With r2SCAN meta-GGA, we obtain for MnF2 (Pa-3) a mean atomic volume of 11.9 Å³/atom. Measurements on MnF2 (P42/mnm) find a volume of 13.10 Å³/atom (diffraction).

Calculations on TaNb4C5 (I4/m) with r2SCAN meta-GGA yield a mean atomic volume of 11.2 Å³/atom.

Calculations on In2GeTe (I-42d) with r2SCAN+rVV10 yield a mean atomic volume of 32.2 Å³/atom.

Calculations on Y3SrTe4 (P63mc) with r2SCAN+rVV10 yield a mean atomic volume of 30.8 Å³/atom.

With r2SCAN meta-GGA, we obtain for AlIn2F9 (P321) a mean atomic volume of 15.4 Å³/atom.

Calculations on In2CsSbAs (R-3m) with r2SCAN+rVV10 yield a mean atomic volume of 35.0 Å³/atom.

Calculations on TiIn2Ag2S4 (P42/mcm) with r2SCAN+rVV10 yield a mean atomic volume of 24.8 Å³/atom.

Calculations on RhY2 (I4/mmm) with r2SCAN meta-GGA yield a mean atomic volume of 25.4 Å³/atom.

Calculations on ZrTbSe2 (R-3m) with r2SCAN meta-GGA yield a mean atomic volume of 22.3 Å³/atom.

With r2SCAN meta-GGA, we obtain for Ca2Pd6H (Fm-3m) a mean atomic volume of 15.4 Å³/atom.

With r2SCAN meta-GGA, we obtain for CuAu-I-type PdMn a mean atomic volume of 14.7 Å³/atom. Experiment gives it a volume of 14.84 Å³/atom (diffraction).

With HSE06 hybrid DFT, we obtain for ordered CuBSe1.5S0.5 (C2) a mean atomic volume of 16.2 Å³/atom.

With r2SCAN meta-GGA, we obtain for Zr15MgLi4N20 (I4/m) a mean atomic volume of 11.6 Å³/atom.

Calculations on Ra4Ba4PtHf7O24 (P-3m1) with r2SCAN meta-GGA yield a mean atomic volume of 15.1 Å³/atom.

Calculations on HfEr2S5 (C2/m) with r2SCAN+rVV10 yield a mean atomic volume of 24.5 Å³/atom.

With r2SCAN meta-GGA, we obtain for YLa2Na (R-3m) a mean atomic volume of 37.1 Å³/atom.